Compound & Symmetry & Theory & Volume per atom [Å³ per atom] & lab value \\
\hline
MnLiAs & P4/nmm & r2SCAN+rVV10 & 17 & volume 18.72 Å³/atom (diffraction) \\
Sn$_3$PtTa$_2$ & P2/m & r²SCAN & 23 & - \\